{"formula": "La3Fe2Ge2", "sg": "#71", "xc": "HSE06", "computed band gap [eV]": 0.0}
{"formula": "Ti5WRu4", "sg": "#123", "xc": "r2SCAN", "remark": "doubtful: it includes the strain energy of another functional's geometry", "formation energy [eV/atom]": -0.7}
{"formula": "Co2Pt7", "sg": "#162", "xc": "rMS-RPBEl", "volume [Å³/atom]": 14}
{"formula": "C3H5I5NNb", "sg": "Pna21", "xc": "HSE06+D3(BJ)", "formation energy [eV/atom]": -0.4}
{"formula": "Zr3NbAl2C2", "sg": "P-3m1", "case": "P-3m1 order with 0% unlike pairs", "xc": "MACE-MPA-0 (machine-learned potential)", "formation energy [eV/atom]": -0.6}
{"formula": "AgCuAu3Sn3", "sg": "#156", "xc": "PET-OMat-S (machine-learned potential)", "bulk modulus [GPa]": 74}
{"formula": "V2CrIr9", "sg": "#123", "xc": "MACE-MPA-0 (machine-learned potential)", "shear modulus (Hill average) [GPa]": 224.3, "Young's modulus (Hill average) [GPa]": 553.0, "elastic constant C11 [GPa]": 598.0, "elastic constant C12 [GPa]": 221.2, "elastic constant C13 [GPa]": 219.8, "elastic constant C33 [GPa]": 586.8}
{"formula": "Li3MoO3H3", "sg": "R3", "xc": "HSE06", "formation energy [eV/atom]": -1.2}
{"formula": "tungsten digermanide", "sg": "#139", "xc": "MS0", "computed band gap [eV]": 0.0}
{"formula": "Au2SiO3", "sg": "#11", "xc": "r2SCAN+D3(BJ)", "computed band gap [eV]": 1.4}
{"formula": "Co6PtPd", "sg": "#123", "case": "+1.2% uniaxial strain along [110]", "xc": "EAM (force field)", "uniaxial stress, positive in tension [GPa]": 1.830}
{"formula": "CrPt3", "sg": "#194", "case": "spins up-down-up-down", "xc": "AM05", "computed band gap [eV]": 0.0}
{"formula": "Sb2Si3S9", "sg": "#176", "case": "+2% biaxial strain in the (0001) plane, other dimensions held", "xc": "rev-vdW-DF2", "hole mass (harmonic mean over directions) [m_e]": 1.872, "energy relative to the unstrained cell [meV/atom]": 3.518, "mean in-plane stress, positive in tension [GPa]": 1.129}
{"formula": "Ba3As2Sb", "sg": "#189", "case": "-1.2% biaxial strain in the (10-10) plane", "xc": "HSE06", "lattice constant c [Å]": 6.553, "density [g/cm³]": 4.981, "mean distance to the nearest neighbour [Å]": 3.013, "shortest distance from As to its first shell of neighbours [Å]": 2.567, "longest distance from As to its first shell of neighbours [Å]": 2.567, "strain normal to the (10-10) plane [%]": 1.063}
{"formula": "W2S3Se", "sg": "R3m", "xc": "r2SCAN+D3(BJ)", "volume [Å³/atom]": 19}
{"formula": "CaAg6Ge2", "sg": "#123", "xc": "HSE06", "volume [Å³/atom]": 19}
{"formula": "Zr12AlGaO2", "sg": "#148", "case": "+1.5% biaxial strain in the (0001) plane", "xc": "PBEsol", "computed band gap [eV]": 0.0}
{"formula": "indium monosulfide", "sg": "#58", "xc": "HSE06", "computed band gap [eV]": 2.5, "observed": "band gap = 2.07 eV (orthorhombic, 4.2 K)"}
{"formula": "Rb2WBr6", "sg": "Fm-3m", "xc": "PET-OMat-S (machine-learned potential)", "formation energy [eV/atom]": -1.2, "observed": "formation enthalpy = -1106 kJ/mol (single crystal, 298 K)"}
{"formula": "EuGe2-type barium disilicide", "xc": "LDA", "volume [Å³/atom]": 24, "observed": "volume = 25.20 Å³/atom (diffraction)"}
{"formula": "CoTi2S4", "sg": "#12", "xc": "PBEsol", "density [g/cm³]": 4.534, "mean distance to the nearest neighbour [Å]": 2.305, "lattice constant a [Å]": 12.29, "lattice constant b [Å]": 3.312, "lattice constant c [Å]": 5.712, "β of the conventional cell [°]": 116.9, "observed": "b = 3.404 Å (neutron powder diffraction, on the paper's own axes)"}
{"formula": "Al3Sb2Se", "sg": "Immm", "case": "on the lattice of Sc3Sb2Se", "xc": "r2SCAN", "mean distance to the nearest neighbour [Å]": 2.827, "mean distance from the Al site to its 6 nearest neighbours [Å]": 2.876}
{"formula": "MnZnF4", "sg": "P21212", "xc": "r2SCAN", "net magnetic moment [μB/atom]": 0.8}
{"formula": "HfAu4Cd", "sg": "#12", "case": "on the lattice of HfAu4Zn", "xc": "PBEsol", "mean distance to the nearest neighbour [Å]": 2.793, "mean distance from the Cd site to its 10 nearest neighbours [Å]": 2.858}
{"formula": "Hf2Mn2N", "sg": "#65", "case": "on the lattice of Hf2Ti2N", "xc": "r2SCAN", "mean distance to the nearest neighbour [Å]": 2.173, "mean distance from the Mn site to its first shell of neighbours [Å]": 2.135}
{"formula": "B2 NiHf", "sg": "Pm-3m", "xc": "WC", "density of states within about 0.2 eV of the Fermi level [states/eV per atom]": 0.890, "mean Fermi velocity [10⁵ m/s]": 4.870}
{"formula": "Sn4GeS4Se", "sg": "R3m", "xc": "N12", "computed smallest direct gap [eV]": 0.346}
{"formula": "C2Cl4N3P", "sg": "#63", "case": "at 1 GPa", "xc": "r2SCAN+D3(BJ)", "volume [Å³/atom]": 18}
{"formula": "Ba3Ga2Ge2", "sg": "#71", "xc": "PBEsol", "formation energy [eV/atom]": -0.6}
{"formula": "RbBrCl2", "sg": "R-3m", "case": "+1% biaxial strain in the (0001) plane", "xc": "HSE06", "strain normal to the (0001) plane [%]": -0.307}
{"formula": "PbHgSe2", "sg": "Pnma", "xc": "HSE06", "remark": "doubtful: it includes the strain energy of another functional's geometry", "formation energy [eV/atom]": -0.4}
{"formula": "CsYCdSe3", "sg": "#63", "xc": "HSE06", "remark": "doubtful: it includes the strain energy of another functional's geometry", "formation energy [eV/atom]": -1.6}